Computed values

Crystal, Symmetry, Case, experiment, Functional, Remark, Result
Fe7Pd9, "I4/mmm, #139", -, -, HSE, not the ground state, density of states within about 0.4 eV of the Fermi level 0.201 states/eV per atom; spin polarisation near the Fermi level 12.19 %; largest spin moment on one atom 3.647 μB
Sr4Ca2SnGeSe8, "C2/m, #12", -, -, PET-OMat-S (machine-learned potential), without LO-TO splitting, top optical phonon 197 cm⁻¹
HfZr2TiTe8, "P2/m, #10", at 4 GPa, -, r²SCAN, -, calculated band gap 0.00 eV
NiPt, "P2/m, #10", -, "Ni0.5Pt0.5 (alloy, Fm-3m): ordered moment 0.28 μB (for Ni, magnetic diffuse neutron scattering)", GGA-PBEsol, -, density of states within about 0.4 eV of the Fermi level 1.483 states/eV per atom; spin polarisation near the Fermi level -39.81 %; largest spin moment on one atom 0.745 μB
RuIn3, "P4_2/mnm, #136", "+1% uniaxial strain along [100], other dimensions held", -, r²SCAN, -, "energy relative to the unstrained cell 1.071 meV/atom; uniaxial stress, positive in tension 1.592 GPa"
CaSn2Cd3O6, "P4mm, #99", on the lattice of CaSn2Zn3O6, -, MN15-L, -, density of states within about 0.4 eV of the Fermi level 0.248 states/eV per atom
BaBe2ZnB2O6F2, "P-3, #147", at 4 GPa, -, PBE0, -, calculated band gap 8.20 eV
Mg5NiIn, "P4/mmm, #123", +0.75% biaxial strain in the (001) plane, -, r²SCAN, -, volume 20.4 Å³ per atom
KTlMnSnI6, "R3, #146", -, -, GGA-PBEsol, -, net moment 0.50 μB per atom
Pd3ZnO6, Cmmm, -0.5% uniaxial strain along [010], -, HSE, -, volume 10.8 Å³ per atom
FrCs2Ag3Sb2, "R-3m, #166", -, -, HSE, -, volume 39.0 Å³ per atom
WGe2, I4/mmm, "+3.6% biaxial strain in the (001) plane, other dimensions held", -, HSE, -, "density of states within about 0.2 eV of the Fermi level 0.096 states/eV per atom; energy relative to the unstrained cell 53.97 meV/atom; mean in-plane stress, positive in tension 14.73 GPa"
Sn3GeO8, "Immm, #71", "-2.4% biaxial strain in the (001) plane, other dimensions held", -, GGA-PBEsol, -, calculated smallest direct gap 1.475 eV
chloranil (C6Cl4O2), -, at 1.5 GPa, -, r2SCAN+rVV10, doubtful, mean electron mass 2.84 electron masses
Sr3V2O8, "C2, #5", +1.6% biaxial strain in the (001) plane, -, r²SCAN, doubtful, mean electron mass 2.27 electron masses
La2S2Se, "R-3m, #166", -, -, PET-OMat-S+D3(BJ) (machine-learned potential), without LO-TO splitting, top optical phonon 248 cm⁻¹
ReFeGe, "P6_3/mmc, #194", -, -, MACE-MPA-0 (machine-learned potential), -, lowest optical phonon at the zone centre (negative if imaginary) -71.09 cm⁻¹
Ga2S3, "R-3m, #166", at 1.5 GPa, Ga2S3 (β) at ambient pressure: density 3.63 g/cm³ (300 K), r2SCAN+D3(BJ), -, lattice constant a 3.506 Å; lattice constant c 25.57 Å; density 4.312 g/cm³; mean distance to the nearest neighbour 2.382 Å; shortest distance from Ga to its first shell of neighbours 2.320 Å; longest distance from Ga to its first shell of neighbours 2.320 Å
BiInS3, "R3m, #160", -, -, PET-OMat-S+D3(BJ) (machine-learned potential), -, shear modulus (Hill average) 16.48 GPa; Young's modulus (Hill average) 43.48 GPa; elastic constant C11 85.43 GPa; elastic constant C12 48.10 GPa; elastic constant C13 21.44 GPa; elastic constant C33 43.12 GPa
OsS2Cl12, C2/m, on the lattice of OsS2Br12, -, rVV10, doubtful: the result may have an error that comes from the set-up or the analysis, largest spin moment on one atom 1.261 μB
SiO2, "P2_12_12_1, #19", +1% biaxial strain in the (010) plane, unstrained SiO2 (P3221): volume 12.56 Å³/atom (diffraction), GGA-PBEsol, -, volume 15.3 Å³ per atom
AgZnBi, C2/m, -, -, GGA-PBEsol, -, volume 21.8 Å³ per atom
V7Ga2O6, "C2/m, #12", on the lattice of Ti7Ga2O6, -, HSE, -, calculated band gap 0.00 eV
InSbSe2, "P4/mmm, #123", -, -, GAM, doubtful: the cell is unstable against strain in DFT, shear modulus (Hill average) 11.91 GPa; Young's modulus (Hill average) 32.45 GPa; elastic constant C11 48.83 GPa; elastic constant C12 35.06 GPa; elastic constant C13 33.41 GPa; elastic constant C33 52.43 GPa